Calculated properties

Y2MnFeO6 (P21/c) by HSE06 -> calculated energy gap 1.70 eV
L12 TiPt3 (Pm-3m) by r2SCAN -> volume 15.1 Å^3/atom [lab value: volume = 14.80 Å³/atom (diffraction)]